Formula, Space group, System, Method, Remark, Result, measured
Ga₂AlInSb₄, "Pmm2, #25", +3% uniaxial deformation along [010], PBE, -, cell volume per atom 32.2 A^3/atom, -
Dy₆Mn₇Al₁₆, "I4/mmm, #139", -, PBE, -, a-axis length 8.896 Å; cell length c 12.93 Å, -
CeOS, "F-43m, #216", -, PBEsol, -, a-axis length 6.016 Å; theoretical density 5.741 g/cm^3; nearest-neighbor distance averaged over all atoms 2.605 Å, -
Pb₃SiGe₄, "P-43m, #215", -, LDA, -, "near-Fermi-level density of states (DOS, window half-width ≈ 0.2 eV) 0.120 states/eV per atom", -
TaWN₂, "P-6, #174", -, PBEsol, -, theoretical density 14.85 g/cm^3; nearest-neighbor distance averaged over all atoms 2.049 Å; a-axis length 5.128 Å; cell length c 5.786 Å; average distance from the W site to its first coordination shell 2.107 Å, -
CdMnTe₂, "Pmn2₁, #31", -, LDA, not the ground state, largest local spin magnetic moment μ_spin 4.698 Bohr magnetons, -
LiBiCr₄O₈, "I-4m2, #119", -, PBEsol, -, a-axis length 6.093 Å; cell length c 8.350 Å; theoretical density 5.913 g/cm^3; nearest-neighbor distance averaged over all atoms 2.007 Å; shortest center-to-vertex distance in the Bi coordination polyhedron 2.165 Å; longest Bi–X distance (X = first-shell neighbor) 2.165 Å, -
BaPbS₂, "R-3m, #166", -1% uniaxial deformation along [11-20], PET-OMAD-S (machine-learned potential), -, strain energy 0.456 meV per atom; uniaxial stress (tension positive) -0.499 GPa, -
ferroelectric LiNbO₃, "R3c, #161", relaxed from the Cc phase, HSE06@PBE, -, calculated lowest direct bandgap 5.516 eV, "smallest direct gap 4.3 eV (single crystal, 298 K, direct transition)"
K₄ZnAs₂, "R-3m, #166", -, PBEsol, -, cell volume per atom 35.6 A^3/atom, "volume 36.67 Å³/atom (293 K, diffraction)"
FeB-type TiSi, -, (100)-plane biaxial strain: +1.2%, PET-OMAD-S (machine-learned potential), -, cell volume per atom 14.7 A^3/atom, -
AlPSe₃, "R-3, #148", -, rev-vdW-DF2, -, cell volume per atom 22.5 A^3/atom, -